First-principles data

LuYO2(O2) (Cm) was studied in r2SCAN+U ΔSCF, scaled to measurement, where its Ce³⁺ 4f→5d_1 excitation energy equals 2.90 eV.

Ba2CdB6O12 (R-3) was studied in PBEsol ΔSCF, scaled to measurement, where its Ce³⁺ 4f→5d_1 excitation energy equals 4.27 eV and its Ce³⁺ 5d → 4f emission band position equals 4.04 eV.

LaLuO3 (Pnma) (site: Lu) was studied in PBEsol ΔSCF, scaled to measurement, where its Ce³⁺ 4f→5d_1 excitation energy equals 2.60 eV.

BaGe4O9 (P321) was studied in PBEsol ΔSCF, scaled to measurement, where its Ce³⁺ 4f→5d_1 excitation energy equals 4.11 eV and its Ce³⁺ 5d → 4f emission band position equals 3.94 eV.